First-principles data

mBEEF run on hexagonal Na2AgCuTe2 [P-6m2] finished: volume = 25 Å³/atom
r2SCAN+SOC run on trigonal Ti6In2N [P-3m1], external pressure of 3 GPa finished: volume = 16 Å³/atom
mBEEF run on tetragonal ditungsten nitride [P42/mnm] finished: DOS near EF (about ±0.2 eV) = 0.599 states/eV per atom
r²SCAN run on AlSe [I4/mmm] finished: ΔEf = -0.6 eV per atom
GGA-PBEsol run on tetragonal WPt4Cu3 [I4/mmm] finished: DOS near EF (about ±0.2 eV) = 0.529 states/eV per atom
HSE06 run on rhombohedral Na2FeRuSe6 [R-3] (remark: doubtful) finished: maximum spin magnetic moment on a single atom = 3.493 Bohr magnetons
r²SCAN run on rhombohedral In2Ga2Al3Sb7 [R3m] finished: CBM effective mass = 0.04 m_0
PET-OMAD-S (machine-learned potential) run on stannite-type Cu2HgSnSe4, +2.4% biaxial (001) strain at constant perpendicular cell length finished: strain energy = 10.39 meV atom⁻¹, average in-plane stress (σxx + σyy)/2 (tensile > 0) = 2.714 GPa
GW (G₀W₀@r2SCAN) run on stannite-type Cu2HgSiTe4 finished: computed energy band gap = 0.7 eV
r²SCAN run on monoclinic ordered Al0.5Ga0.5In3N3As [Cm] finished: volume = 17 Å³/atom
SevenNet-l3i5 (machine-learned potential) run on tetragonal CrRh2Ni9 [P4/mmm] finished: bulk modulus B = 204 GPa
HSE06+D3 run on C4H4O2 [P21], at 1.5 GPa finished: volume = 9 Å³/atom [measured: C4H4O2 (P21) at ambient pressure: volume = 10.73 Å³/atom (262 K, diffraction)]